Calculated properties

compound, symmetry, case, theory, result, experimental value
Fe3Pd5, P4/mmm, -, GGA-PBEsol, unit cell dimension a 2.702 Å; lattice constant c 14.86 Å; crystal density 10.71 g cm⁻³; mean nearest-neighbor separation 2.612 Å; shortest center-to-vertex distance in the Fe coordination polyhedron 2.606 Å; longest Fe–neighbour distance in the first coordination sphere 2.702 Å, -
C4N5S3, P-1, -, r2SCAN+D3(BJ), unit cell dimension a 4.154 Å; unit-cell parameter b 8.401 Å; lattice constant c 9.912 Å; crystal density 2.193 g cm⁻³; mean nearest-neighbor separation 1.427 Å; shortest center-to-vertex distance in the S coordination polyhedron 1.620 Å, "a = 4.446, b = 8.407, c = 9.671 Å (single crystal, 293 K, single-crystal X-ray diffraction, on the paper's own axes)"
monoclinic Ga2S3, -, +2.4% biaxial strain in the (001) plane, HSE, unit cell dimension a 11.55 Å; unit-cell parameter b 6.624 Å; lattice constant c 7.066 Å; crystal density 3.402 g cm⁻³; mean nearest-neighbor separation 2.251 Å; shortest center-to-vertex distance in the Ga coordination polyhedron 2.208 Å, "Ga2S3 (monoclinic alpha'-Ga2S3, Cc): a = 11.127, b = 6.412, c = 7.038 Å (300 K, powder XRD, on the paper's own axes); unstrained Ga2S3 (Cc): density 3.7 g/cm³"
BaSrTl2I6, R3, +1.5% uniaxial strain along [0001], r²SCAN, unit cell dimension a 8.700 Å; lattice constant c 23.09 Å; crystal density 4.592 g cm⁻³; mean nearest-neighbor separation 3.357 Å; shortest center-to-vertex distance in the Tl coordination polyhedron 3.502 Å; longest Tl–neighbour distance in the first coordination sphere 3.556 Å, -
Mg2Cd3ZnO6, P2/m, -, r²SCAN, unit cell dimension a 5.595 Å; unit-cell parameter b 3.188 Å; lattice constant c 8.008 Å; crystal density 6.364 g cm⁻³; mean nearest-neighbor separation 2.106 Å; lattice parameter β (conventional cell) 90.88 deg, -
Ta2Nb5, C2/m, -, r²SCAN, unit cell dimension a 9.887 Å; unit-cell parameter b 4.678 Å; lattice constant c 5.478 Å; crystal density 10.89 g cm⁻³; mean nearest-neighbor separation 2.826 Å; lattice parameter β (conventional cell) 95.69 deg, -
C10H8Br2F2Sb2Pt, P-1, -, rVV10, unit cell dimension a 4.009 Å; unit-cell parameter b 8.725 Å; lattice constant c 9.814 Å; crystal density 3.728 g cm⁻³; mean nearest-neighbor separation 1.373 Å, -
C14H10Br4FeS9, P-1, -, rVV10, unit cell dimension a 7.672 Å; unit-cell parameter b 8.839 Å; lattice constant c 19.42 Å; crystal density 2.345 g cm⁻³; mean nearest-neighbor separation 1.484 Å; shortest center-to-vertex distance in the Fe coordination polyhedron 2.358 Å, -
Mg3Y4Ga, P4/mmm, +3% biaxial strain in the (001) plane, r²SCAN, unit cell dimension a 3.840 Å; lattice constant c 14.62 Å; crystal density 3.838 g cm⁻³; mean nearest-neighbor separation 3.251 Å; shortest center-to-vertex distance in the Mg coordination polyhedron 3.287 Å; longest Mg–neighbour distance in the first coordination sphere 3.840 Å, -
Au4AgCuAl2, R-3m, -, GGA-PBEsol, unit cell dimension a 4.443 Å; lattice constant c 21.91 Å; crystal density 13.48 g cm⁻³; mean nearest-neighbor separation 2.653 Å, -
ordered Zr0.5Ti0.5Pd, P4/mmm, -1% biaxial strain in the (001) plane, r²SCAN, unit cell dimension a 3.070 Å; lattice constant c 7.154 Å; crystal density 8.664 g cm⁻³; mean nearest-neighbor separation 2.737 Å; shortest center-to-vertex distance in the Zr coordination polyhedron 2.987 Å; longest Zr–neighbour distance in the first coordination sphere 3.070 Å, -
CoNiF5, C2/c, -, PBE+U, unit cell dimension a 8.451 Å; unit-cell parameter b 6.261 Å; lattice constant c 7.353 Å; lattice parameter β (conventional cell) 115.6 deg, -